Calculated properties

compound & space group & case & measured & functional & result \\
\hline
AgInTe2 & I-42d & - & band gap 1.04 eV & HSE06+SOC & calculated maximum gap around the Fermi energy 0.717 eV; calculated E$_{LUMO}$ − E$_{HOMO}$ 0.717 eV \\
WCrMn$_{4}$ intermetallic & #216 & - & - & PBEsol & cell parameter a 6.505 Å \\
ordered Ga$_{0.8}$Al$_{0.2}$Sb & #119 & selenium-on-antimony substitution (Se$_{Sb}$) (site 1 of 3), substitution level 1/15 & Ga0.8Al0.2Sb (alloy, F-43m): band gap 0.94 eV (300 K, cast ingot, p-type 8.6e17 to 2.8e18 cm-3, optical) & HSE06 & calculated maximum gap around the Fermi energy 0.645 eV; calculated E$_{LUMO}$ − E$_{HOMO}$ 0.000 eV \\
SbS & P-3m1 & - & - & M05-2X & calculated maximum gap around the Fermi energy 1.475 eV; calculated E$_{LUMO}$ − E$_{HOMO}$ 1.475 eV \\
Hf4BiAsP2 & P-6m2 & (11-20) surface, 5.6 Å film & - & HISS & electronic DOS in a window of about ±0.2 eV centered on the Fermi energy 0.202 states/eV per atom \\
potassium scandium sulfide KScS$_{2}$ & #166 & arsenic-on-sulfur substitution (As$_{S}$), substitution level 1/14 & - & GAM & substitution energy E$_{sub}$ 3.26 eV \\
CdSb$_{2}$O$_{6}$ & #162 & molybdenum-on-antimony substitution (Mo$_{Sb}$), substitution level 1/6 & - & r²SCAN & cell parameter a 5.274 Å; unit cell dimension c 4.805 Å; average distance from the dopant site to its 6 nearest neighbors 1.975 Å; atomic volume change ΔΩ/Ω$_{0}$ -0.236 % \\
BaCrO4 & I41/amd & - & BaCrO4 (Pnma): formation enthalpy -1446 kJ/mol (298 K) & r²SCAN & ΔE$_{f}$ -2.48 eV per atom \\